DFT results

compound, symmetry, system, expt., functional, remark, total magnetic moment per atom [Bohr magnetons per atom]
Ni2PtCo, #123, -, -, HSE06, doubtful: the cell isn't fully relaxed, 1.08
L12 FePt3, #221, "biaxial ε∥ = +1.6%, (001) plane", "unstrained Fe0.25Pt0.75 (alloy, Fm-3m): saturation moment per atom 0.94 μB (4.2 K, magnetization)", HSE06, not the ground state, 1.32
NiCu, #59, -, -, PBEsol, -, 0.11
MnPt2, Immm, -, -, HSE06, not the ground state, 1.58
Ag2MnSbS4, #121, -, -, PBEsol, -, 0.50
BaCo2Sb2, #139, in the BaRh2Sb2 lattice, -, r²SCAN, -, 0.31
MnTiF6, #225, uniaxial strain ∥ [111]: -1%, -, HSE06, -, 0.62
Ag2CoSn, #194, in the Mg2CoSn lattice, -, r²SCAN, -, 0.37
MnAl, Pm-3m, +1% biaxial strain in the (111) plane, -, LDA, -, 0.90
Co7Al, #225, -, -, SCAN, -, 1.38
Cr2O3, #167, -, -, LDA, not the ground state, 1.20
FeO2, P42nm, +1.6% uniaxial strain along [100], -, r²SCAN, -, 0.00
TiCoGe, #189, -, -, r²SCAN+rVV10, -, 0.17
L12 Pt3Ni, Pm-3m, +6.75% shear strain between [110] and [001], -, optB88-vdW, -, 0.29
Fe2Co3Ge, P-3m1, -3% uniaxial strain along [0001], -, r²SCAN, -, 1.82
V3Cu, Pm-3n, -, -, LDA, doubtful: the smearing may have much effect on the result, 0.00
AgNi2AlO4, #121, in the AgZn2AlO4 lattice, -, r²SCAN+rVV10, -, 0.50
rutile VO2, -, -, -, SOGGA, -, 0.33
SrCr2C2, I4/mmm, -, -, N12, -, 0.00
CuCrO2, #63, "uniaxially strained by +3% along [100], zero transverse strain", -, HSE06, -, 0.00
YCo, Cmcm, on the lattice of YGe, "YCo (amorphous): saturation moment per atom 0.3 μB (film, 4.2 K)", r²SCAN+rVV10, -, 0.37
Co4Al3Ge, #123, -, -, HISS, "doubtful: the cells may be in different spin or electronic states, so their differences needn't come from the stated change", 0.38
MnRu2Al, R-3m, -, -, N12, -, 0.00
Mn5HgS2Te4, P3m1, on the lattice of Cd5HgS2Te4, -, r²SCAN, -, 2.08
Mn4S3Se, #8, -, -, r²SCAN, not the ground state, 2.50
NaDyS2, R-3m, -, -, r²SCAN, -, 1.25
TaVPt6, Cmmm, -, -, vdW-DF, -, 0.12
TiHf4, R-3m, -, -, LDA, -, 0.00
SrMn2P2, #164, in the CaMn2P2 lattice, -, PBEsol, -, 0.63
Ca2VO4, #227, -, -, AM05, -, 0.14
FeAs2O, #26, uniaxial strain ∥ [100]: -1.2%, -, SOGGA, -, 0.00
MnNi5, #123, -, -, PBEsol, not the ground state, 0.46